BaGe3 (P63/mmc): calculated and measured properties

Lattice constant c: calculated: DFT (PBEsol) 5.074 Å | experiment: 5.03 Å (293 K, powder XRD)
Electron-phonon coupling: calculated: linear response in PBEsol 0.9 | experiment: 0.71 (polycrystal, by McMillan's formula, McMillan formula)
Band gap: calculated: LDA (VWN) 0.00 eV; DFT (LDA) 0.00 eV; DFT (r2SCAN) 0.00 eV; DFT (PBE) 0.00 eV; PBEsol+D3(BJ) 0.00 eV; r2SCAN+rVV10 0.00 eV; DFT (PBEsol) 0.00 eV; r2SCAN+D3(BJ) 0.00 eV | experiment: 0 eV (P63/mmc, a metal, no gap)